Formula	Space group	System	measured	Functional	Mean atomic volume [Å3/atom]
rhombohedral BaTiO3	R3m	+3% uniaxial strain along [0001]	unstrained BaTiO3 (R3m): volume 12.83 Å³/atom (diffraction)	GGA-PBE	13.8